DFT results

Within DFT (r2SCAN), Fe₂Pd₅Pt₂ in #12 is found to have a net moment of 0.97 μB/atom.
Within GW (G0W0@r²SCAN), Ag₃Sc₃Se₂Te₄ in #12 is found to have a calculated band gap of 1.25 eV.
Within rev-vdW-DF2, a two-dimensional (2D) nanosheet of S₄VW in #8 (2 layers) is found to have a density of states within about 0.2 eV of the Fermi level of 0.529 states/eV per atom.
Experimentally, NW (P-6m2) has a volume of 10.23 Å³/atom (diffraction). NW in #109 was studied in r²SCAN+SOC, where its volume equals 10.2 Å³/atom.